First-principles data

rhombohedral Cr2RhN (R3m, No. 160) | HSE06 (remark: doubtful: it includes the strain energy of another functional's geometry) | formation energy 0.34 eV/atom
orthorhombic BaZn2Al5 (Immm, No. 71) | r²SCAN+SOC | formation energy -0.18 eV/atom
hexagonal caesium hydride (P6_3/mmc, No. 194) | r2SCAN | formation energy -0.26 eV/atom [measured: CsH (rock-salt, Fm-3m): formation enthalpy = -54.2 kJ/mol (298 K)]
Ni4CuAl3 (P4/mmm) | PET-OMat-S (machine-learned potential) | formation energy -0.50 eV/atom
monoclinic Sr2PtZn (P2_1/m, No. 11) | SevenNet-0 (machine-learned potential) | formation energy -0.61 eV/atom
hexagonal ZrNb3N4 (P-6m2, No. 187) | SevenNet-0 (machine-learned potential) | formation energy -1.18 eV/atom
PdPt3Si8 (C2/m) | MACE-MPA-0 (machine-learned potential) | formation energy -0.42 eV/atom
orthorhombic CaPdCd (Pnma, No. 62) | HSE06 (remark: doubtful: it includes the strain energy of another functional's geometry) | formation energy -0.68 eV/atom
tetragonal MgAc2O4 (I4/mmm, No. 139) | r2SCAN | formation energy -3.41 eV/atom
Ta5CN4 (P-6m2) | N12 | formation energy -0.95 eV/atom
tetragonal Na5BrI4 (I4/mmm, No. 139) | optPBE-vdW (remark: doubtful: it includes the strain energy of another functional's geometry) | formation energy -1.62 eV/atom
monoclinic Ca2Pd6Sb (C2/m, No. 12) | PBEsol | formation energy -0.59 eV/atom
rhombohedral Ga7Te10 (R32, No. 155) | LDA (remark: doubtful: it includes the strain energy of another functional's geometry) | formation energy -0.26 eV/atom [measured: formation enthalpy = -958 kJ/mol, or -0.584 eV per atom (relying on a tabulated enthalpy of Ga₂Te₃, at 298 K, by the electromotive force method)]
rhombohedral CsRbBr2F12 (R-3m, No. 166) | PBEsol | formation energy -1.58 eV/atom
orthorhombic TiTa2Ge6 (C222, No. 21) | PET-MAD-S 1.6 (machine-learned potential) | formation energy -0.27 eV/atom
monoclinic La2Pd6Ga (C2/m, No. 12) | PBEsol | formation energy -0.79 eV/atom
trigonal InSnBi (P3m1, No. 156) | r²SCAN+SOC (remark: doubtful: it includes the strain energy of another functional's geometry) | formation energy 0.17 eV/atom
orthorhombic Pd2In (Pnma, No. 62) | r2SCAN | formation energy -0.57 eV/atom [measured: formation enthalpy = -181.2 kJ/mol, or -0.6261 eV/atom (powder, 320 K, liquid-tin solution calorimetry)]
tetragonal LuCo2Ge2 (I4/mmm, No. 139) | r2SCAN | formation energy -0.51 eV/atom
tetragonal Co4Cu (I4/m, No. 87) | GAM (remark: doubtful: it includes the strain energy of another functional's geometry) | formation energy 0.11 eV/atom
CaMg5P4 (P-3m1) | r²SCAN+D4 (remark: doubtful: it includes the strain energy of another functional's geometry) | formation energy -0.97 eV/atom
rhombohedral Ta3Nb3Pt2 (R32, No. 155) | HSE06 (remark: doubtful: it includes the strain energy of another functional's geometry) | formation energy -0.52 eV/atom
orthorhombic BaAg5Ga2 (Immm, No. 71) | HSE06 (remark: doubtful: it includes the strain energy of another functional's geometry) | formation energy -0.14 eV/atom
monoclinic ScSb5Se6Te3 (Cm, No. 8) | r²SCAN+rVV10 (remark: doubtful: it includes the strain energy of another functional's geometry) | formation energy -0.50 eV/atom
CaIrGaSn (Cmc21) | HSE06 (remark: doubtful: it includes the strain energy of another functional's geometry) | formation energy -0.65 eV/atom
V2NiSi2 (C2/m) | r2SCAN | formation energy -0.50 eV/atom
BaSrRh6Zn4 (P6/mmm) | r2SCAN | formation energy -0.36 eV/atom
trigonal Ag3AlGa2S6 (P31m, No. 157) | TPSS | formation energy -0.49 eV/atom
monoclinic La4Pd4Zn3Sn (Pm, No. 6) | r²SCAN+SOC (remark: doubtful: it includes the strain energy of another functional's geometry) | formation energy -0.78 eV/atom
triclinic Mg4Si3GeP2As6 (P1, No. 1) | PBEsol | formation energy -0.30 eV/atom
monoclinic BaSrY2F10 (C2/m, No. 12) | HSE06 | formation energy -4.18 eV/atom
rhombohedral VZn3Ga3 (R-3m, No. 166) | HSE06 | formation energy -0.12 eV/atom